1. AlBNP (P3m1, No. 156): r²SCAN average volume per atom 11.4 A^3/atom
2. Cd3MgTeSe3 (R3m, No. 160): GGA-PBEsol average volume per atom 29.2 A^3/atom
3. Al2Rh (Fm-3m, No. 225): mBEEF average volume per atom 16.3 A^3/atom
4. GeSe (P3m1): r2SCAN+rVV10 average volume per atom 26.3 A^3/atom; vs experiment: GeSe (Pnma): volume = 22.91 Å³/atom (diffraction)
5. Cu3Ge (I4/mmm, No. 139): GGA-PBEsol average volume per atom 12.2 A^3/atom
6. Al6Pt2W3Nb (R3m, No. 160): vdW-DF3-opt2 average volume per atom 14.9 A^3/atom
7. CdLiAgSiSe2S2 (P1, No. 1): HSE average volume per atom 23.1 A^3/atom
8. InAl2Fe3Co6 (Immm, No. 71): MACE-MPA-0 (machine-learned potential) average volume per atom 12.2 A^3/atom
9. Ga2BAs3 (I-4m2, No. 119): r²SCAN average volume per atom 19.5 A^3/atom
10. AlRe8TiZr2 (P3m1, No. 156): MACE-MPA-0 (machine-learned potential) average volume per atom 16.8 A^3/atom
11. Ta2Si3C5 (Cm, No. 8): GGA-PBEsol average volume per atom 11.8 A^3/atom
12. Al4Ni16NbTa3 (P-43m, No. 215): r²SCAN average volume per atom 12.1 A^3/atom
13. SnCuAg2 (Pmmn, No. 59): PET-OMat-S (machine-learned potential) average volume per atom 17.9 A^3/atom
14. Pt5Ru (P4/mmm, No. 123): r²SCAN average volume per atom 15.0 A^3/atom
15. Al3Ni4Co (Cmmm, No. 65): GGA-PBEsol average volume per atom 11.3 A^3/atom
16. RuOsZr8 (P-1, No. 2): BEEF-vdW average volume per atom 20.9 A^3/atom
17. IrRu4Mn (Pm, No. 6): GGA-PBEsol average volume per atom 13.1 A^3/atom
18. Cr2NbSe5S (Cm, No. 8): rev-vdW-DF2 average volume per atom 20.1 A^3/atom
19. NbVO5 (Pmn21): rVV10 average volume per atom 13.5 A^3/atom
20. AlGaPdLa (R3m, No. 160): PET-OMAD-S (machine-learned potential) average volume per atom 21.0 A^3/atom
21. Pd4NiAl5 (P4/mmm): GGA-PBEsol average volume per atom 13.6 A^3/atom
22. zinc blende Si0.5Ge0.5 (F-43m, No. 216): r²SCAN average volume per atom 21.3 A^3/atom
23. Cu4Ag3 (Cm, No. 8): GGA-PBEsol average volume per atom 13.7 A^3/atom
24. AgC4N3 (Ima2, No. 46): rev-vdW-DF2 average volume per atom 15.3 A^3/atom